DFT results

| Compound | Space group | Method | Remark | Computed band gap [eV] | observed |
|---|---|---|---|---|---|
| ZnGaAlTeSe3 | P1, #1 | HSE | - | 2.62 | - |
| half-Heusler ZrNiGe | F-43m, #216 | HSE | - | 0.82 | - |
| Cs2GaTaSe4S | C2 | r²SCAN+rVV10 | - | 0.54 | - |
| Hg6GeS8 | P-42m | evGW0 | - | 1.22 | - |
| FeGaSi | Pmmm | r²SCAN+rVV10 | - | 0.00 | - |
| Nb2KrF12 | P-1 | r²SCAN+rVV10 | - | 4.12 | - |
| Na3Dy4Cu24NiO32 | R-3, #148 | r²SCAN+U | 4f levels left out | 0.00 | - |
| Ag2Si2O5 | I4/mcm, #140 | r²SCAN | - | 2.00 | - |
| Ca4Ga2PaTaO12 | P-1, #2 | HSE | - | 5.26 | - |
| NH4Cu2Mg2Br7 | Pc | r²SCAN | - | 2.29 | - |
| CaAl2O4 | Fd-3m | GW (G0W0@r²SCAN) | - | 7.15 | - |
| Ag2Al6AsP3S4 | Pmc21 | HSE | - | 2.88 | - |
| Li3InO3 | R-3, #148 | an optimally tuned hybrid with spin-orbit coupling | - | 5.91 | - |
| BeZrI6 | Cm, #8 | HSE | - | 2.71 | - |
| Cu4Zr6N6Se5 | R-3m, #166 | HSE | - | 0.00 | - |
| Ga4O5F2 | C2/m, #12 | rev-vdW-DF2 | - | 2.47 | - |
| NaBiO3 | R-3c, #167 | HSE | - | 2.50 | NaBiO3 (R-3): band gap 2.6 eV |
| Sb2O3 | P21/c | HSE | - | 3.45 | Sb2O3 (Fd-3m): optical gap 4.0 eV (roughly, for indirect transitions, at an unstated temperature, by optical measurements) |
| Bi3AsO6 | C2/c | r²SCAN | - | 2.38 | - |
| Ag2S3 | Fdd2 | HSE | - | 1.71 | - |
| Sr2NiSi2 | P21/m | r²SCAN | - | 0.00 | - |
| LiBeGa4As5 | I-4, #82 | HSE | - | 1.74 | - |
| SnAs2O7 | P2_1, #4 | evGW0 | - | 6.20 | - |
| TiNb2Si6 | C222, #21 | r²SCAN | - | 0.00 | - |